Within optB88-vdW, PbCdF4 (space group P4/mmm) is found to have a volume of 15 Å³/atom.
Within r2SCAN, Sn3PbGe4Si4 (space group Cm) is found to have a volume of 26 Å³/atom.
CrTbSe3 (space group Pnma, no. 62) was studied in PBE, where its volume equals 22 Å³/atom.
Within r2SCAN, hexagonal lanthanum chloride is found to have a volume of 27 Å³/atom.
ZnHg3CdMgTe6 (space group P1, no. 1) (ε_[010] = +1.2%, uniaxial) was studied in r2SCAN, where its volume equals 34 Å³/atom.
FeBF5 (space group P4/n, no. 85) was studied in PBE+U, where its volume equals 12 Å³/atom.
HfTi2CrN4 (space group Pmmm, no. 47) (biaxially strained by -1% in the (001) plane) was studied in PBEsol, where its volume equals 10 Å³/atom.
InMg5 (space group P-62m, no. 189) (biaxially strained by +2.4% in the (0001) plane) was studied in PET-MAD-S 1.6 (machine-learned potential), where its volume equals 23 Å³/atom.
Ti6ZrN7 (space group C2/m, no. 12) (biaxially strained by +1.6% in the (001) plane) was studied in PET-OMAD-S (machine-learned potential), where its volume equals 10 Å³/atom.
SnSi4C5 (space group I-4) was studied in SevenNet-l3i5 (machine-learned potential), where its volume equals 11 Å³/atom.
Within PBEsol, In3Au3N2As2 (space group P4mm, no. 99) is found to have a volume of 19 Å³/atom.
Cd4SnSeTe4 (space group R3m, no. 160) was studied in PET-OMAD-S (machine-learned potential), where its volume equals 27 Å³/atom.
Within PET-MAD-S 1.6+D3(BJ) (machine-learned potential), GaIn3TeSe3 (space group Cm, no. 8) is found to have a volume of 30 Å³/atom.
Pt2Ru2GeSi (space group R3m) was studied in r2SCAN+rVV10, where its volume equals 15 Å³/atom.
Within PBEsol, CoFeB2 (space group Pmc2_1, no. 26) is found to have a volume of 8 Å³/atom.
In the lab, unstrained Mn2Sb (P4/nmm) shows a volume of 18.17 Å³/atom (diffraction). Within PET-OMat-S (machine-learned potential), tetragonal dimanganese antimonide (ε_[001] = -1.5%, uniaxial) is found to have a volume of 17 Å³/atom.
Within PET-OMat-S (machine-learned potential), TaTi3Si3Ge (space group Pm, no. 6) is found to have a volume of 15 Å³/atom.
PtAu (space group Pm-3m) was studied in PET-MAD-S 1.6 (machine-learned potential), where its volume equals 17 Å³/atom.
Within PBE, Cr2CN (space group P4/mmm) (remark: not the ground state) is found to have a volume of 9 Å³/atom.
In experiments on Bi (R-3m), the volume is 35.38 Å³/atom (diffraction). Within PBE, bismuth (space group Fm-3m, no. 225) is found to have a volume of 32 Å³/atom.
Within MACE-MPA-0+D3(BJ) (machine-learned potential), InScZnO4 (space group R3m) (-3% uniaxial strain along [1-100]) is found to have a volume of 13 Å³/atom.
Within PBEsol, TaTiC2 (space group R-3m, no. 166) is found to have a volume of 10 Å³/atom.
SnFe3Ge (space group R3m, no. 160) (biaxially strained by -2.25% in the (0001) plane) was studied in PBE, where its volume equals 15 Å³/atom.
Within PBE, Na6Cl5Br (space group Cmmm, no. 65) (biaxially strained by -1.5% in the (010) plane) is found to have a volume of 23 Å³/atom.